Within DFT-PBEsol, CuAl2-type dimolybdenum boride ((001) plane strained biaxially by -2%) is found to have a DOS within ~0.2 eV of EF of 0.664 states/eV per atom, a strain-induced change in total energy of 16.40 meV/atom and an average in-plane normal stress (+ tensile, − compressive) of -10.84 GPa.

niobium phosphide (NbP) (space group I4₁md) was studied in DFT-PBEsol, where its lattice constant a equals 3.319 angstrom, its lattice constant c equals 11.29 angstrom, its crystal density equals 6.617 g cm⁻³, its average distance from each atom to its closest neighbor equals 2.517 angstrom and its closest interatomic contact involving niobium equals 2.517 angstrom. Experiment gives NbP (I41md) a = 3.325, c = 11.38 Å (NbP type, room-temperature phase) and a density of 6.5 g/cm³ (tetragonal, 298 K).

high quartz (silica) (uniaxially strained by +2% along [0001], zero transverse strain) was studied in WC, where its calculated energy gap equals 5.6 eV. In experiments on unstrained SiO2 (phase not stated), the band gap is 9.0 eV (indirect).

Ba₂O₉SrZr₃ (space group P4/mmm) was studied in rigid-ion Morse (force field), where its elastic constant C44 equals 77.76 GPa, its Voigt-Reuss-Hill Poisson ratio ν_VRH equals 0.262, its isotropic aggregate VP equals 7.337 km s⁻¹, its aggregate shear-wave velocity VS equals 4.169 km s⁻¹ and its Debye temperature ΘD from the average sound velocity equals 564.0 K.

Within WC, CaF2-type cobalt disilicide is found to have a DOS within ~0.2 eV of EF of 0.350 states/eV per atom and a Fermi velocity averaged over the Fermi surface of 7.375 10⁵ m/s.

AlGa2As3 (space group P3m1) was studied in DFT-r2SCAN, where its volume equals 23 Å^3/atom.

wurtzite GaN (space group P63mc) was studied in DFT-PBE, where its isotropic shear modulus μ (Hill approximation) equals 102.5 GPa, its E_VRH equals 256.2 GPa, its elastic constant C11 equals 319.4 GPa, its elastic constant C12 equals 111.6 GPa and its elastic constant C13 equals 81.74 GPa. When it is measured, the shear modulus is 121 GPa (wurtzite, single crystal, indentation), the Young's modulus is 308 GPa (single crystal), the C11 is 390 GPa (single crystal, 300 K), the C12 is 145 GPa (298 K) and the C13 is 106 GPa (single crystal, 300 K).

GaInP₂ (space group P3m1) (under uniaxial strain of -1% in the [11̄00] direction) was studied in GLLB-SC, where its calculated energy gap equals 1.3 eV. In the lab, GaInP2 (phase not stated) shows a band gap of 1.83 eV (p-type layer in tandem cell).

Within PBE+D3(BJ), SSe₃W₂ (space group P3m1) is found to have a lattice constant a of 3.245 angstrom, a lattice constant c of 12.61 angstrom, a crystal density of 9.197 g cm⁻³ and an average distance from each atom to its closest neighbor of 2.493 angstrom.

indium suboxide (In₂O) (space group Pn3̄m) was studied in DFT-PBEsol (remark: without LO-TO splitting), where its highest optical phonon frequency at Γ equals 320 cm⁻¹.

Within RPBE, CoRu₃Si₈ (space group Pmmm) (in the unit cell of CoNi₃Si₈) is found to have a DOS within ~0.4 eV of EF of 0.428 states/eV per atom.

tantalum pentoxide (Ta₂O₅) (space group Cmmm) (under uniaxial strain of +3% in the [001] direction) was studied in HSE06@PBE, where its calculated smallest valence-to-conduction band gap at the same k-point equals 4.253 eV. In the lab, unstrained Ta2O5 (Amm2) shows a band gap of 4.0 eV (powder, diffuse reflectance).

Ir₃La (space group R3̄m) ((0001) plane strained biaxially by -0.8%) was studied in PET-MAD-S 1.6 (machine-learned potential), where its strain-induced change in total energy equals 1.926 meV/atom and its average in-plane normal stress (+ tensile, − compressive) equals -2.090 GPa.

B₃N₂P (space group Cm) (under uniaxial strain of +2.4% in the [010] direction) was studied in DFT-PBEsol, where its lattice constant a equals 10.16 angstrom, its unit cell dimension b equals 2.828 angstrom, its lattice constant c equals 6.745 angstrom, its crystal density equals 3.264 g cm⁻³, its average distance from each atom to its closest neighbor equals 1.639 angstrom and its min. B–1NN distance equals 1.538 angstrom.

Within SevenNet-l3i5 (machine-learned potential), In3Ga2As2Sb3 (space group Cm) is found to have a Debye temperature ΘD from the average sound velocity of 191.1 K.

Within DFT-r2SCAN, AgAsO₃ (space group C2/c) (sheared by +5.4% between the [100] and [010] axes) (remark: doubtful: it includes the strain energy of another functional's geometry) is found to have a strain-induced change in total energy of 0.770 meV/atom.